K2Mn(SO4)F3 (Pbcn): calculated and measured properties

Volume: calculated: r²SCAN+U 14.99 Å³/atom | measured: 15.02 Å³/atom (diffraction)
Density: calculated: r²SCAN+U 2.88 g/cm³ | measured: 2.87 g/cm³ (single crystal, X-ray density)